| Formula | Space group | System | Method | Remark | Result | observed |
|---|---|---|---|---|---|---|
| Mn3GeO5 | P-42_1m | - | r²SCAN | - | total magnetic moment per atom 0.00 μ_B/atom | - |
| TiNbRh4Al2 | Pmm2 | - | PET-OMat-S (machine-learned potential) | - | softest optical mode frequency at q = 0 (negative if unstable) 96.77 cm⁻¹ | - |
| Cs2NiO2 | I4/mmm | - | GGA-PBEsol | - | atomic volume 25.4 Å^3/atom | - |
| Bi2SbS3 | P3m1 | - | PBE+D3(BJ) | - | D_calc 6.781 g/cm3; mean NN distance 2.802 angstrom; a-axis lattice constant 4.061 angstrom; unit cell dimension c 21.80 angstrom; avg. 1NN shell distance (S site) 2.894 angstrom | - |
| arsenopyrite-type RuSbS | - | - | WC | - | harmonic average of the effective mass of holes over crystal directions 0.596 m₀ | - |
| ZrPCl | P3m1 | -1.6% biaxial strain in the (0001) plane | PBE+D3(BJ) | - | softest optical mode frequency at q = 0 (negative if unstable) 134.9 cm⁻¹; one-third of the trace of the high-frequency dielectric tensor 10.40; long-wavelength refractive index n∞ averaged over polarisation directions 3.225 | - |
| In2BSb3 | Imm2 | - | r²SCAN | - | atomic volume 28.7 Å^3/atom | - |
| Li2Sr2CTe | Pmn2_1 | ε_[100] = -1.6%, uniaxial | GGA-PBEsol | - | electron effective mass 0.18 m₀ | - |
| In2AlGaMg2O8 | Pm | - | GGA-PBE | - | a-axis lattice constant 5.806 angstrom; b lattice parameter 3.348 angstrom; unit cell dimension c 8.711 angstrom; D_calc 5.059 g/cm3; mean NN distance 1.976 angstrom; β (conventional cell) 102.9 ° | - |
| ScTiIr4 | F-43m | - | GGA-PBEsol | - | formation enthalpy -0.53 eV per atom | - |
| ZrGeSi2O8 | C2 | biaxially strained by -4.5% in the (100) plane | HSE06@PBE | - | calculated electronic band gap 6.28 eV | - |
| ZrWSe4 | Pc | - | PET-MAD-S 1.6 (machine-learned potential) | without LO-TO splitting | highest optical phonon frequency at Γ 269 cm⁻¹ | - |
| ordered InAs0.5P0.5 | P-4m2 | uniaxial ε_[001] = +2%, ε⊥ = 0 | r²SCAN | - | calculated lowest direct band-gap energy E_dir 0.180 eV | - |
| indium monoantimonide | - | biaxially strained by +1.5% in the (001) plane | r²SCAN | - | atomic volume 35.7 Å^3/atom | unstrained InSb (F-43m): volume = 34.12 Å³/atom (diffraction) |
| VMo3Te2S6 | Pm | ε_[100] = -0.8%, uniaxial | r2SCAN+D3(BJ) | - | calculated electronic band gap 0.00 eV | - |
| Mg2GeSnO6 | R3 | - | SevenNet-0+D3(BJ) (machine-learned potential) | without LO-TO splitting | highest optical phonon frequency at Γ 645 cm⁻¹ | - |